DFT results

1. Zr3AlC (space group Cmcm): r²SCAN mass density 5.70 g/cc, energy above the convex hull of competing phases 2 meV atom⁻¹, atomization energy per atom 6.34 eV atom⁻¹, DOS at the Fermi level 0.67 per eV per atom
2. orthorhombic EuB2O4 (space group Pbcn): r²SCAN (remark: the magnetic order is undecided) net spin moment 1.00 μ_B/atom
3. monoclinic SnHgCu2Se3S (space group Cm): r²SCAN+rVV10 compression modulus 66 GPa
4. monoclinic HfO2 (space group P21/c): r²SCAN calculated bandgap energy 4.59 eV [observed: band gap 5.8 eV (monoclinic)]
5. Fe2CdO4 spinel ferrite, temperature: 300: Boltzmann equation in r²SCAN mean relative phonon linewidth at room temperature (BTE, r2SCAN) 3.92 %, wave-like tunneling fraction of the lattice thermal conductivity at room temperature from the Boltzmann transport equation with r2SCAN 8.47 %
6. kesterite SnZnAg2Te4, wavelength: 840, thickness: 500, diameter: 5, bias: 0, gap: HSE06, bands: semilocal, electron mobility: 2000, hole mobility: 100: HSE06, with r²SCAN's spin-orbit correction (remark: with an input set by hand) calculated photodiode band gap 0.70 eV
7. Ag2Al2SeS3 (space group C2): r²SCAN r2SCAN Boltzmann-transport lattice thermal conductivity κ_l along the best-conducting direction at room temperature 0.97 W/(m·K)
8. orthorhombic SnTlI3 (space group Cmcm): HSE cell volume per atom 41.7 Å3/atom
9. InO(OH) (space group Pmn21): HSE06+D3 calculated E_g (direct) 3.71 eV, calculated E_gap with SO coupling 3.71 eV, mass density 6.26 g/cc, energy above the convex hull of competing phases -4 meV atom⁻¹ [observed: optical gap 3.7 eV (at an unstated temperature, by diffuse reflectance, on a powder), density 6.25 g/cm³ (X-ray density)]
10. orthorhombic PtSi (space group Pnma): PBEsol, harmonic lowest zone-centre optic phonon wavenumber calculated with PBEsol (negative when imaginary) -6 1/cm, GGA-PBEsol frequency of the top Gamma-point phonon excluding the LO shift 409 1/cm, PBEsol frequency of the softest cell-doubling mode (negative values denote imaginary modes) 35 1/cm, most negative phonon frequency (PBEsol, 0 if no imaginary modes) -6 1/cm, ω_max (PBEsol phonons) 416 1/cm
11. orthorhombic AlZnON(110) surface (space group Pmc21): r²SCAN surface energy per unit area 1.79 J/m2
12. Heusler FeCo2Si: Meep, on r²SCAN wire-grid polarizer extinction ratio at 365 nm 31.0 dB, transmission of the wire grid at 365 nm 66 %
13. tetragonal Al2ZnTi (space group P4/mmm): r²SCAN line resistivity at 8 nm linewidth and 300 K (square cross-section, r2SCAN with any spin-orbit coupling correction) 22.6 μΩ-cm, τ_Drude (300 K, r2SCAN, SOC-corrected where applicable) 27.5 fs, Ziman resistivity ρ_e-ph at T = 77 K (r²SCAN plus SOC correction, if any) 0.52 μΩ-cm, ħω_p (r2SCAN, incl. any SOC correction) 5.15 eV, phonon-limited TCR at room temperature (r2SCAN, including any SOC correction) 0.410 % per K, resistivity along the most resistive direction divided by that along the least resistive (r²SCAN, any spin-orbit correction included) 1.20
14. orthorhombic Sn3Mg2Li3 (space group Immm): r²SCAN+rVV10 net spin moment 0.00 μ_B/atom
15. LuBi2O4Br (space group P4/mmm): BSE on r²SCAN linear dichroism in O K-edge XAS 1.19 Mb, Bethe-Salpeter exciton binding energy E_b of the first O 1s absorption peak -1.3 eV
16. orthorhombic Cu2BaTe2 (space group Pnma): r²SCAN's bands fitted to HSE06's (with spin-orbit coupling) E_g used (HSE06+SOC) 1.11 eV
17. hexagonal V2SiC (space group P63/mmc): phonons alone in r²SCAN, at 300 K r2SCAN electron mean free path at room temperature, including any spin-orbit correction 8.4 nm, phonon-limited electrical resistivity at room temperature 22.24 μΩ-cm
18. tetragonal Th2N2Te (space group I4/mmm): r²SCAN mass density 9.28 g/cc, energy above the convex hull of competing phases -368 meV atom⁻¹, atomization energy per atom 6.83 eV atom⁻¹ [observed: density 9.44 g/cm³ ((Na0.25Bi0.75)2O2Cl type, X-ray density)]
19. tetragonal Mo3B2 (space group P4/mbm): PBEsol with the coupling to phonons linear specific heat coefficient 9.01 mJ/(mol K²)
20. trigonal Ga4In2O9 (space group P-3c1): an optimally tuned hybrid with spin-orbit coupling calculated bandgap energy 4.41 eV
21. orthorhombic AuSi (space group Cmcm): GGA-PBEsol compression modulus 64 GPa
22. YZr3N4 (space group R-3m): Meep, on r²SCAN wire-grid polarizer extinction ratio at 365 nm 3.4 dB, transmission of the wire grid at 365 nm 77 %
23. Y2Ni4AlSi3 (space group P-4m2), (104) surface, no spin: r²SCAN surface energy per unit area 1.88 J/m2
24. rhombohedral BiSbTe2S (space group R3m): HSE calculated bandgap energy 0.83 eV